Simulation summary

[DFT (PBEsol)] Fe-Pt-Mn compound Fe6PtMn (space group P4/mmm): average volume per atom = 11.6 Å^3/atom
[DFT (PBE)] rock-salt BaS: average volume per atom = 33.5 Å^3/atom [observed: volume = 32.58 Å³/atom (diffraction)]